With r2SCAN+SOC, we obtain for TiNb<sub>2</sub>V<sub>2</sub>N<sub>5</sub> (P3m1, No. 156) a volume per atom of 9.7 Å3/atom.

With PBEsol+D3, we obtain for LaAg<sub>5</sub> (F-43m, No. 216) a volume per atom of 19.2 Å3/atom.

With HSE06+D3, we obtain for BiSeBr (P63mc) (+0.75% biaxial strain in the (0001) plane) a volume per atom of 32.6 Å3/atom.

With SevenNet-l3i5+D3(BJ) (machine-learned potential), we obtain for ZnCdAl<sub>2</sub>Cl<sub>8</sub> (P1, No. 1) a volume per atom of 27.4 Å3/atom.

With HSE06 hybrid DFT, we obtain for LiNbO3-type MgTiO<sub>3</sub> (R3c, No. 161) (biaxially strained by -1% in the (10-10) plane) a volume per atom of 10.0 Å3/atom. In experiments on unstrained MgTiO3 (R-3), the volume is 10.26 Å³/atom (diffraction).

Calculations on AgInGeTe<sub>2</sub>S<sub>2</sub> (C2, No. 5) with r2SCAN meta-GGA yield a volume per atom of 29.4 Å3/atom.

With PET-OMAD-S (machine-learned potential), we obtain for CuIn<sub>2</sub> (Fm-3m, No. 225) a volume per atom of 20.3 Å3/atom.

Calculations on rhombohedral SrCaZrPbO6 (#146) (+1.6% [1-100] uniaxial strain) with r2SCAN+rVV10 yield a volume per atom of 14.0 Å3/atom.

With DFT (PBEsol), we obtain for Hf<sub>4</sub>N (Pm-3m, No. 221) (-2.25% strain applied along the [001] axis) a volume per atom of 17.5 Å3/atom.

With PBE0+SOC, we obtain for ZnPbF6 (R-3) (+2% uniaxial strain along [1-100]) a volume per atom of 15.3 Å3/atom. When unstrained ZnPbF6 (R-3) is measured, the volume is 13.86 Å³/atom (diffraction).

Calculations on CoPt<sub>2</sub>Al<sub>4</sub> (R-3m, No. 166) with r2SCAN meta-GGA yield a volume per atom of 14.6 Å3/atom.

Calculations on monoclinic Cu<sub>2</sub>GeS<sub>3</sub> (biaxially strained by +1% in the (010) plane) with PET-OMat-S (machine-learned potential) yield a volume per atom of 19.0 Å3/atom.

Calculations on Ag2HfBr5Cl (Cm) with rVV10 yield a volume per atom of 28.8 Å3/atom.

Calculations on SiH<sub>3</sub>I (Pmn2<sub>1</sub>, No. 31) (under 3 GPa) with DFT-LDA yield a volume per atom of 14.0 Å3/atom. In experiments on SiH3I (P21/c) at ambient pressure, the volume is 19.59 Å³/atom (diffraction).

With r2SCAN meta-GGA, we obtain for Ti<sub>2</sub>LiAl<sub>3</sub> (Cmmm, No. 65) a volume per atom of 15.8 Å3/atom.

Calculations on NiAs-type NbS (biaxially strained by +3% in the (10-10) plane) with DFT (PBEsol) yield a volume per atom of 15.6 Å3/atom. In experiments on unstrained NbS (P63/mmc), the volume is 15.42 Å³/atom (diffraction).

Calculations on Na3AlAs2 (Ibam) with r2SCAN meta-GGA yield a volume per atom of 24.1 Å3/atom.

With DFT (PBEsol), we obtain for ZrHf<sub>3</sub>C<sub>4</sub> (Pmmm, No. 47) a volume per atom of 12.3 Å3/atom.

With HSE06 hybrid DFT, we obtain for Mg<sub>3</sub>NiO<sub>4</sub> (Pm-3m, No. 221) (+1.5% strain applied along the [110] axis) a volume per atom of 9.3 Å3/atom.

With PET-OMat-S (machine-learned potential), we obtain for ReCu<sub>4</sub>In (F-43m, No. 216) a volume per atom of 13.7 Å3/atom.

Calculations on Cr2S3Se (P3m1) (at 6 GPa) with LDA+U yield a volume per atom of 14.5 Å3/atom.

Calculations on W<sub>4</sub>C<sub>2</sub>SiGe (P-6m2, No. 187) with TM yield a volume per atom of 12.9 Å3/atom.

Calculations on YInSc2Te2 (P4mm) (-0.8% biaxial strain in the (001) plane) with DFT (PBEsol) yield a volume per atom of 25.3 Å3/atom.

Calculations on Ca<sub>2</sub>HFCl<sub>2</sub> (P-4m2, No. 115) with DFT (PBEsol) yield a volume per atom of 16.4 Å3/atom.

With r2SCAN meta-GGA, we obtain for triclinic BeCdGeS3O (#1) (-2% (010) biaxial strain) a volume per atom of 18.3 Å3/atom.

Calculations on AlPSeS<sub>2</sub> (C2/m, No. 12) with PET-OMAD-S+D3(BJ) (machine-learned potential) yield a volume per atom of 21.6 Å3/atom.

Calculations on GeSiCSn (Cc, No. 9) (under 5 GPa) with PET-OMAD-S (machine-learned potential) yield a volume per atom of 16.9 Å3/atom.

With HSE06 hybrid DFT, we obtain for Sn2Pb2SSe2Te (Pmm2) a volume per atom of 29.8 Å3/atom.

With r2SCAN meta-GGA, we obtain for Ge<sub>3</sub>Sb<sub>4</sub> (Fd-3m, No. 227) a volume per atom of 28.5 Å3/atom.

With DFT (PBEsol), we obtain for GaAlB2N4 (Pm) a volume per atom of 8.2 Å3/atom.

Calculations on NbMo<sub>2</sub>W (P4/mmm, No. 123) with DFT-LDA yield a volume per atom of 15.5 Å3/atom.

With r2SCAN meta-GGA, we obtain for In4N2PAs (Cm) a volume per atom of 20.9 Å3/atom.